| Compound | Space group | Case | Functional | Remark | Result | expt. |
|---|---|---|---|---|---|---|
| TiNbNi2Cu2 | P-3m1 | - | DFT-r2SCAN | - | cell volume per atom 12.9 A^3/atom | - |
| tetragonal Hf4 Ni1 | I4/mmm, no. 139 | - | DFT-PBEsol | - | enthalpy of formation -0.17 eV per atom | - |
| tetragonal Hf1 Pd1 | P4/nmm, no. 129 | - | LDA (VWN) | doubtful: the average over energy may be far from the value at the Fermi level itself, and can even change the other way | DOS within ~0.4 eV of EF 0.922 states/eV per atom | - |
| tetragonal C2 Cu1 Rb1 | P4/mmm, no. 123 | - | PET-MAD-S 1.6+D3(BJ) (machine-learned potential) | - | cell volume per atom 24.3 A^3/atom | volume = 24.47 Å³/atom (diffraction) |
| Cr4In | I4/m | - | DFT-r2SCAN | not the ground state; doubtful | enthalpy of formation 0.49 eV per atom | - |
| orthorhombic Fe1 Ni1 Ta3 | Cmmm, no. 65 | 1 + 1 superlattice | DFT-PBEsol | - | ρ_calc 14.69 g/cc; average nearest-neighbor distance ⟨dNN⟩ 2.629 Å; a-axis lattice constant 4.415 Å; cell length b 15.13 Å; unit-cell edge length c 4.451 Å; mean separation ⟨d⟩ between nickel and its 9 closest neighbors 2.599 Å | - |
| Zr2GaC | R3m | - | DFT-r2SCAN | - | a-axis lattice constant 3.317 Å; unit-cell edge length c 21.46 Å; ρ_calc 6.436 g/cc; average nearest-neighbor distance ⟨dNN⟩ 2.468 Å; mean separation ⟨d⟩ between zirconium and its 3 closest neighbors 2.296 Å | - |
| monoclinic Ag1 Au1 Hf1 Hg1 Li2 | Pm, no. 6 | 1 + 1 superlattice | PET-MAD-S 1.6 (machine-learned potential) | - | enthalpy of formation -0.18 eV per atom | - |